DFT results

crystal  symmetry  case  method  calculated band gap [eV]  observed
CaSb2  Cmcm  -  DFT-PBEsol  0.0  CaSb2 (P21/m): band gap 0 eV (a metal, no gap)
ordered Al0.5Ga0.5N  P3m1  -  PBE0@PBE  4.8  -
tetradymite-type Bi2Te2Se  -  nanosheet, layer count 1  DFT (LDA)  0.8  bulk Bi2Te2Se (kawazulite, rhombohedral tetradymite-type, R-3m): band gap 0.3 eV (single crystal, 295 K, infrared reflectance with Kramers-Kronig analysis)
(001)-oriented rock-salt AlN surface  -  6.1 Å thin film  DFT-HSE06  4.2  bulk AlN (wurtzite, P63mc): band gap 6.2 eV (298 K)
(0001)-oriented 4H-Ge surface  P6_3/mmc  H-terminated 6.7 Å slab  HSEsol  1.2  -
(010)-oriented ordered Zr0.5Ti0.5Si2 surface  Amm2  5.4 Å thin film  optB88-vdW  0.0  -
In2AlGaO6  Cm  -  PBE0@PBE  4.0  -
Al2PAs  R3m  -  HSEsol  2.0  -